DFT results

trigonal AsTeI (space group P3m1, No. 156) | rev-vdW-DF2 | volume: 31.7 Å3/atom
monoclinic Rb3Lu2(AsO4)3 (space group C2, No. 5) | DFT (r2SCAN) | volume: 15.3 Å3/atom
tetragonal magnesium nickel hydride (space group I-42m, No. 121) | r2SCAN+rVV10 | volume: 9.7 Å3/atom; vs experiment: Mg2NiH4 (C2/m): volume 9.81 Å³/atom (diffraction)
hexagonal Pa5AlSb3 (space group P63/mcm, No. 193) | r2SCAN+rVV10 | volume: 24.8 Å3/atom
cubic Ag6ZnGa (space group Fm-3m, No. 225) | DFT (PBEsol) | volume: 16.2 Å3/atom
trigonal LaCuAsI (space group P-3m1, No. 164) | DFT (r2SCAN) | volume: 28.7 Å3/atom
LuPtSn (space group F-43m) | DFT (r2SCAN) | volume: 23.1 Å3/atom
rhombohedral TiRuIrIn (space group R-3m, No. 166) | DFT (r2SCAN) | volume: 15.5 Å3/atom
rhombohedral Y2CBr2 (space group R-3m, No. 166) | rev-vdW-DF2 | volume: 23.6 Å3/atom
MgCd(SCN)4 (space group P21) | DFT (r2SCAN) | volume: 29.1 Å3/atom
tetragonal BaPd2H4 (space group I4/mmm, No. 139) | DFT (r2SCAN) | volume: 15.6 Å3/atom
triclinic AuIBr2Cl2 (space group P-1, No. 2) | rev-vdW-DF2 | volume: 30.1 Å3/atom
monoclinic GeClF (space group P21/c, No. 14) | r2SCAN+rVV10 | volume: 21.0 Å3/atom
hexagonal CaZn3 (space group P63/mmc, No. 194) | DFT (r2SCAN) | volume: 19.8 Å3/atom
cubic ZrRhBi (space group F-43m, No. 216) | DFT (r2SCAN) | volume: 21.9 Å3/atom
orthorhombic AgAuTe (space group C222, No. 21) | r2SCAN+rVV10 | volume: 25.3 Å3/atom
orthorhombic Ba2PbBi2 (space group Immm, No. 71) | DFT (PBEsol) | volume: 37.6 Å3/atom
orthorhombic RbHg2 (space group Imma, No. 74) | DFT (r2SCAN) | volume: 34.7 Å3/atom
SnF2 (space group P-3m1) | DFT (r2SCAN) | volume: 13.1 Å3/atom; vs experiment: SnF2 (P212121): volume 18.11 Å³/atom (diffraction)
Na2ZnTiSe4 (space group I-42m), no spin | r2SCAN+rVV10 | volume: 22.7 Å3/atom
tetragonal BeP (space group I4/mmm, No. 139) | DFT (r2SCAN) | volume: 15.4 Å3/atom
Heusler ScPt2Sn | DFT (PBEsol) | volume: 17.4 Å3/atom; vs experiment: volume 17.28 Å³/atom (diffraction)
monoclinic KZnScSe3 (space group P21/m, No. 11) | r2SCAN+rVV10 | volume: 25.8 Å3/atom
rhombohedral LaZnAsO (space group R-3m, No. 166) | DFT (r2SCAN) | volume: 19.5 Å3/atom